First-principles data

LiNbO3-type ZnSnO3 by r2SCAN+D3(BJ) (remark: without LO-TO splitting) → highest zone-center phonon 709 cm⁻¹
Bi4O7 [P-1], -2% biaxial strain parallel to (001) by BLYP → calculated band gap 1.3 eV; vs observed: unstrained Bi4O7 (P-1): band gap = 1.82 eV (powder, UV-vis diffuse reflectance)
YInS2 [P63/mmc] by LC-ωPBE → calculated band gap 5.5 eV
NbCdCl4 [C2/m] by HISS+SOC → calculated band gap 0.0 eV